Computed values

HSE06 gives PbAgKF6 in R3 a calculated electronic band gap of 1.75 eV. HSE06 gives Nb2CdO6 in C2/m a calculated electronic band gap of 4.82 eV. DD-r2SCANH with spin-orbit coupling predicts that AlCu2BS4 in I-4 has a calculated electronic band gap of 3.15 eV. an optimally tuned hybrid gives MgS2O6 in P21/c a calculated electronic band gap of 9.45 eV. PBEsol gives Zr2CsSe6 in Immm a calculated electronic band gap of 0.00 eV. r2SCAN gives Mn4PdZn in P4/mmm a calculated electronic band gap of 0.00 eV. LAK predicts that MgBa2P2 in Cmc21 has a calculated electronic band gap of 1.48 eV. r2SCAN gives LiHS in P4122 a calculated electronic band gap of 3.88 eV. r2SCAN+U predicts that Cr2VO7 in P21 has a calculated electronic band gap of 1.47 eV. r2SCAN predicts that ZnIr2Ba in R-3m has a calculated electronic band gap of 0.00 eV. HSE06 predicts that LaHBr2 in P63/mmc has a calculated electronic band gap of 4.90 eV. PBE predicts that ErFe2Si2 in I4/mmm (remark: 4f levels left out) has a calculated electronic band gap of 0.00 eV. HSE06 predicts that V2Ag4O7 in R-3 has a calculated electronic band gap of 3.19 eV. HSE06 gives yellow-phase CsSnI3 in Pnma a calculated electronic band gap of 2.68 eV. PBE predicts that KCuCl3 in P21/c has a calculated electronic band gap of 0.68 eV. PBE0 gives ScLuF6 in Fm-3m a calculated electronic band gap of 10.23 eV. r2SCAN predicts that SrTiO3 in I4cm has a calculated electronic band gap of 2.37 eV. As measured, SrTiO3 (cubic perovskite, Pm-3m) has a band gap of 3.2 eV. r2SCAN predicts that NiTiGe in P63/mmc has a calculated electronic band gap of 0.00 eV. HSE06 gives BaIBr in Pnma a calculated electronic band gap of 4.44 eV. Experimentally, it has an optical gap of 5.3 eV (78 K). r2SCAN+U predicts that Cr7Fe3O16 in P1 has a calculated electronic band gap of 0.06 eV. HSE06 gives SnBeP2 in I-42d a calculated electronic band gap of 1.65 eV. r2SCAN+U predicts that MnSc2CrO7 in C2/m has a calculated electronic band gap of 0.62 eV. HSE06 gives CdSO4 in Cmcm a calculated electronic band gap of 5.03 eV. HSEsol predicts that Sn2BiAgSe4 in C2/m has a calculated electronic band gap of 0.24 eV. HSE06 predicts that MnKAs in P4/nmm has a calculated electronic band gap of 1.87 eV. HSE06 gives tetragonal ZrOS in P4/nmm a calculated electronic band gap of 1.66 eV. PBE predicts that CuLi6Si2 in P3m1 has a calculated electronic band gap of 0.00 eV. r2SCAN predicts that Fe3Ti3Ge2Si in P-62m has a calculated electronic band gap of 0.00 eV. r2SCAN gives Pt3AgO4 in Pm-3n a calculated electronic band gap of 0.00 eV. r2SCAN gives Ir2Rh5Li7B4 in Cmmm a calculated electronic band gap of 0.00 eV. HSE06 gives Ca4LaO10B3 in Cm a calculated electronic band gap of 6.06 eV. r2SCANh gives double perovskite TaInBa2O6 a calculated electronic band gap of 5.70 eV.